First-principles data

## 3R-CuInO2, +1% uniaxial strain along [0001], other dimensions held
r2SCAN-L results
calculated band gap: 0.46 eV

## MoCu (space group Pmmn)
DFT (LDA) results
calculated band gap: 0.00 eV

## V5Ge (space group Cmmm), on the lattice of Nb5Ge
hybrid DFT (HSE06) results
calculated band gap: 0.00 eV

## CoNi3Si8 (space group Cmmm)
r2SCAN+SOC results
calculated band gap: 0.00 eV

## Zr4AuGa (space group I422)
DFT-PBEsol results
calculated band gap: 0.00 eV

## MgCdGe2As4 (space group I-4), +2% uniaxial strain along [100]
hybrid DFT (HSE06) results
calculated band gap: 0.95 eV

## ZnSnAs2 (space group P-4m2), on the lattice of ZnSnP2
DFT (r2SCAN) results
calculated band gap: 0.53 eV
expt.: unstrained ZnSnAs2 (sphalerite): band gap 0.7 eV (298 K, approximate, high-temperature form)

## Ti3Mn3IrRh2Sn3 (space group Imm2)
HISS+SOC results
calculated band gap: 1.11 eV

## RbBe2F5 (space group C2)
DFT (LDA) results
calculated band gap: 6.90 eV

## Hf2CuAl (space group Amm2)
hybrid DFT (HSE06) results
calculated band gap: 0.00 eV

## Al5PBi2Sb2 (space group R3m), -0.8% biaxial strain in the (0001) plane
DFT (LDA) results
calculated band gap: 0.00 eV

## B-V2O5, +3% shear strain between [001] and [010]
DD-PBE0 results
calculated band gap: 2.38 eV
expt.: unstrained V2O5 (Pmmn): band gap 2.2 eV

## Zn5CdS4Te2 (space group Cm)
AK13 results
calculated band gap: 2.13 eV

## cubic SrTiO3 (space group Pm-3m)
LC-ωPBE results
calculated band gap: 8.57 eV
expt.: band gap 3.3 eV (cubic perovskite, indirect, approximate)

## HfZr2Co3Zn3In3 (space group Imm2), +0.5% biaxial strain in the (001) plane
DFT (r2SCAN) results
calculated band gap: 0.00 eV

## Hf3BN2 (space group Immm), -2.25% biaxial strain in the (001) plane
DFT (LDA) results
calculated band gap: 0.00 eV

## alpha-AgGaO2 (space group R-3m), +3% uniaxial strain along [1-100]
hybrid DFT (HSE06) results
calculated band gap: 2.01 eV
expt.: unstrained AgGaO2 (R-3m): optical gap 2.4 eV (powder, optical onset)

## CrSnO2 (space group P63/mmc)
r2SCAN+rVV10 results
calculated band gap: 0.00 eV

## RbK2Br3 (space group P-3m1), on the lattice of RbK2I3
hybrid DFT (HSE06) results
calculated band gap: 4.98 eV

## TiNiB4 (space group Cmmm)
hybrid DFT (HSE06) results
calculated band gap: 0.00 eV

## TiMo4AlC2 (space group P-6m2)
hybrid DFT (HSE06) results
calculated band gap: 0.00 eV

## ZrWSe2Te2 (space group P2/m)
M06-SX results
calculated band gap: 0.00 eV

## MgGa2Se3Te (space group P1), +1.5% uniaxial strain along [010], other dimensions held
DD-RSH-CAM results
calculated band gap: 2.89 eV

## In3Ga2Al2P7 (space group I-4m2), on the lattice of In3Ga2Al2As7
DD-PBE0+SOC results
calculated band gap: 1.20 eV

## CoMn3B2 (space group Fmm2), on the lattice of PdMn3B2
DFT-PBEsol results
calculated band gap: 0.00 eV

## AuIn4AlSe8 (space group P-42m)
DFT-PBEsol results
calculated band gap: 0.16 eV

## Sc4PAsSb2 (space group P2/m)
hybrid DFT (HSE06) results
calculated band gap: 0.00 eV

## Ti3V3C5N (space group P4/mmm)
PBEsol+DMFT results
calculated band gap: 0.00 eV

## Na2SnGeI6 (space group R3)
hybrid DFT (HSE06) results
remark: doubtful: this method may have relaxed the cell to another structure than the given one
calculated band gap: 2.66 eV

## Al (space group Fm-3m), -2.4% uniaxial strain along [111]
hybrid DFT (HSE06) results
calculated band gap: 0.00 eV
expt.: unstrained Al (Fm-3m): band gap 0 eV (a metal, no gap)

## θ-Al2O3, -1% biaxial strain in the (001) plane
CAM-B3LYP results
calculated band gap: 10.14 eV
expt.: unstrained Al2O3 (θ, C2/m): band gap 7.4 eV

## MgCd3Se4 (space group P-42m), on the lattice of MnCd3Se4
hybrid DFT (HSE06) results
calculated band gap: 1.99 eV